Computed values

CrS (C2/c)
functional: HSE06 hybrid DFT
unit-cell edge length a: 3.937 Å
b: 5.896 Å
lattice parameter c: 6.190 Å
β: 103.90 °

SrBi$_{2}$O$_{6}$ (P$\bar{3}$1m)
functional: GGA-PBE
unit-cell edge length a: 5.642 Å
lattice parameter c: 5.444 Å
experiment: a = 5.541, c = 5.34 Å (diffraction)

Al2SiO4(OH)2 (Pnma)
functional: r²SCAN+D3
unit-cell edge length a: 8.936 Å
b: 8.495 Å
lattice parameter c: 4.653 Å

ZnCo$_{2}$O$_{4}$ (Fd$\bar{3}$m)
functional: B3LYP
unit-cell edge length a: 8.137 Å
experiment: a = 8.047 Å (spinel)

paraelectric SbSI
functional: r²SCAN+D3
unit-cell edge length a: 8.660 Å
b: 4.085 Å
lattice parameter c: 10.248 Å
experiment: a = 8.533, b = 4.104, c = 10.142 Å (powder, 300 K, synchrotron XRD, on the paper's own axes)

HfRh (Pm-3m)
functional: optB86b-vdW
unit-cell edge length a: 3.245 Å
experiment: a = 3.227 Å (CsCl type, X-ray diffraction)

phenacite-type Zn$_{2}$GeO$_{4}$
functional: BEEF-vdW
unit-cell edge length a: 14.502 Å
lattice parameter c: 9.699 Å
experiment: a = 14.22, c = 9.48 Å

monoclinic NiP$_{2}$
functional: r2SCAN meta-GGA
unit-cell edge length a: 6.472 Å
b: 5.574 Å
lattice parameter c: 5.596 Å
β: 119.16 °
experiment: a = 6.374, b = 5.616, c = 5.629 Å (single crystal, 100 K, single-crystal X-ray diffraction, on the paper's own axes)

P$_{2}$Se$_{5}$ (P2$_{1}$/c)
functional: GGA-PBEsol
unit-cell edge length a: 6.890 Å
b: 20.024 Å
lattice parameter c: 5.527 Å
β: 113.06 °

SrGa$_{2}$S$_{4}$ (Fddd)
functional: vdW-DF3-opt2
unit-cell edge length a: 12.245 Å
b: 20.486 Å
lattice parameter c: 20.752 Å
experiment: a = 12.222, b = 20.501, c = 20.843 Å (orthorhombic layered, single crystal, 293 K, Fddd setting, single-crystal XRD, on the paper's own axes)

cubic Laves phase HfMo$_{2}$
functional: PBE0
unit-cell edge length a: 7.531 Å
experiment: a = 7.577 Å (diffraction)

GaSb
functional: DFT-LDA
unit-cell edge length a: 6.049 Å
experiment: a = 6.095 Å (zincblende, 77 K)